Simulation summary

Formula, Space group, System, experimental value, Method, Remark, Result
BP (boron monophosphide), -, sheet, -, DFT-LDA, -, CBM depth below vacuum 4.58 eV
Ga5AlN6, P3m1, -0.5% isotropic strain within the (0001) plane, -, GGA-PBEsol, -, lattice parameter a 3.155 angstrom; c lattice constant 15.51 angstrom; density ρ 5.710 g/cm³; mean nearest-neighbour (NN) spacing 1.926 angstrom; shortest Al nearest-neighbour distance 1.894 angstrom; maximum distance from Al to its first-shell neighbors 1.912 angstrom
Fe2Ge3, P-4c2, fixed Ru2Ge3 cell, -, DFT-LDA, -, net spin moment 0.00 μB/atom
TiSnS3Te, P3m1, -0.5% isotropic strain within the (0001) plane, -, DFT-LDA, -, strain energy per atom 0.607 meV atom⁻¹; average of the two in-plane principal stresses (tension taken as positive) -0.767 GPa
GeSiO4, Cmmm, [001]–[010] shear strain: +4.5%, -, DFT-LDA, without LO-TO splitting, highest Γ-point phonon frequency 896 cm^-1
MoSTe, -, "sheet, ε_biax = +3% in plane", -, DFT-LDA, without LO-TO splitting, highest Γ-point phonon frequency 404 cm^-1
HfZr3O8, Pmm2, -1% isotropic strain within the (100) plane, -, GGA-PBEsol, -, lattice parameter a 3.607 angstrom; b 7.084 angstrom; c lattice constant 5.112 angstrom; density ρ 7.375 g/cm³; mean nearest-neighbour (NN) spacing 2.070 angstrom; shortest Zr nearest-neighbour distance 2.066 angstrom
LaPb2, P6/mmm, -, -, PET-OMat-S (machine-learned potential), -, mean atomic volume 32.4 Å^3/atom
WMoS4, Pmma, -, -, optB88-vdW, -, electron effective mass m* 0.67 m_e
MoFeP, Pnma, [001] axis strained uniaxially by +1.5%, -, GGA-PBEsol, -, mean atomic volume 11.9 Å^3/atom
TiSnO4, Pnc2, [010] axis strained uniaxially by -0.8%, -, PET-MAD-S 1.6 (machine-learned potential), -, strain energy per atom 0.358 meV atom⁻¹; axial stress under uniaxial loading (tensile positive) -1.288 GPa
ZrWMo2N4, P-3m1, -1.2% isotropic strain within the (0001) plane, -, GGA-PBE, -, mean atomic volume 10.4 Å^3/atom
NbTi5C2N2, C2, +2% biaxial strain in the (001) plane, -, SCAN, -, "near-Fermi-level density of states (DOS, window half-width ≈ 0.2 eV) 0.599 states/eV per atom"
Pb2GeSi5, Cm, "uniaxial strain ∥ [010]: -3%, transverse dimensions constant", -, PET-OMAD-S (machine-learned potential), -, strain energy per atom 7.329 meV atom⁻¹; axial stress under uniaxial loading (tensile positive) -3.291 GPa
novgorodovaite (CaCH2O3Cl), -, -2% isotropic strain within the (001) plane, -, r²SCAN, -, maximum distance from C to its first-shell neighbors 1.258 angstrom; out-of-plane strain normal to (001) 1.781 %
PNbO4, Cmmm, -, -, PET-OMat-S (machine-learned potential), without LO-TO splitting, highest Γ-point phonon frequency 791 cm^-1
PbSiSb2, P3m1, -, -, PET-MAD-S 1.6 (machine-learned potential), -, softest optical mode frequency at q = 0 (negative if unstable) 29.29 cm^-1
3C-carborundum, -, [110] axis strained uniaxially by +1.5%, -, GFN1-xTB (tight binding), -, softest optical mode frequency at q = 0 (negative if unstable) 669.2 cm^-1
W2TeSe3, -, sheet, -, GGA-PBE, -, softest optical mode frequency at q = 0 (negative if unstable) 86.77 cm^-1
ScIn3B3, R3m, +1.5% isotropic strain within the (0001) plane, -, GGA-PBEsol, -, mean atomic volume 20.7 Å^3/atom
GaHg, P213, "uniaxial strain ∥ [001]: +2%, transverse dimensions constant", -, DFT-LDA, -, "near-Fermi-level density of states (DOS, window half-width ≈ 0.2 eV) 0.452 states/eV per atom"
PbO (plumbous oxide), P4/nmm, -, "volume = 19.83 Å³/atom (295 K, diffraction)", rev-vdW-DF2, -, mean atomic volume 18.8 Å^3/atom
wurtzite AlP, P63mc, +2% uniaxial strain along [1-100], -, r²SCAN, -, strain energy per atom 3.483 meV atom⁻¹; axial stress under uniaxial loading (tensile positive) 2.726 GPa
MoO3 (molybdic anhydride), Cmcm, -1.6% isotropic strain within the (010) plane, -, rev-vdW-DF2, -, maximum distance from Mo to its first-shell neighbors 1.679 angstrom; out-of-plane strain normal to (010) 2.646 %